Calculated properties

SevenNet-l3i5 (machine-learned potential) predicts that LiNbSO (space group Imm2) has a bulk modulus K of 52 GPa.

LDA gives Zn<sub>2</sub>SSe (space group P4/mmm) a bulk modulus K of 98 GPa.

PBEsol gives Hg<sub>3</sub>S<sub>2</sub>Se (space group I-4m2) a bulk modulus K of 57 GPa.

SevenNet-0 (machine-learned potential) predicts that LiSbF4 (space group R-3m) has a bulk modulus K of 42 GPa.

PBEsol predicts that Ti<sub>4</sub>C<sub>3</sub>N (space group Pm-3m) has a bulk modulus K of 277 GPa.

MACE-MPA-0 (machine-learned potential) gives Ti<sub>3</sub>AlN<sub>4</sub> (space group C2/m) a bulk modulus K of 244 GPa.

PET-OMat-S (machine-learned potential) gives Fe<sub>2</sub>PtPdNi<sub>4</sub> (space group Amm2) a bulk modulus K of 166 GPa.

SevenNet-l3i5 (machine-learned potential) gives SnHfO<sub>4</sub> (space group P-42<sub>1</sub>m) a bulk modulus K of 193 GPa.

EAM (force field) gives molybdenum (space group Im-3m) a bulk modulus K of 261 GPa. In the lab, it shows a bulk modulus of 272 GPa.

MACE-MPA-0 (machine-learned potential) predicts that Mo<sub>3</sub>Pd (space group Pm-3m) has a bulk modulus K of 237 GPa.

PET-MAD-S 1.6 (machine-learned potential) gives InGaAsSb (space group R3m) a bulk modulus K of 51 GPa.

SevenNet-0+D3(BJ) (machine-learned potential) predicts that HfZrS4 (space group I-4m2) has a bulk modulus K of 54 GPa.

PBEsol gives TaNb (space group Cmmm) a bulk modulus K of 196 GPa.

MACE-MPA-0 (machine-learned potential) predicts that molybdenum diboride (space group P6<sub>3</sub>/mmc) has a bulk modulus K of 339 GPa. In the lab, MoB2 (R-3m) shows a bulk modulus of 296 GPa (powder, synchrotron XRD in diamond anvil cell).

PBE gives nickel monosilicide (space group Pm-3m) (on the lattice of NiGa) a bulk modulus K of 114 GPa. In the lab, unstrained NiSi (Pnma) shows a bulk modulus of 165 GPa (powder, 300 K, synchrotron X-ray diffraction in a diamond anvil cell).

PET-OMat-S (machine-learned potential) predicts that InGa<sub>2</sub>As<sub>3</sub> (space group P6<sub>3</sub>mc) has a bulk modulus K of 54 GPa.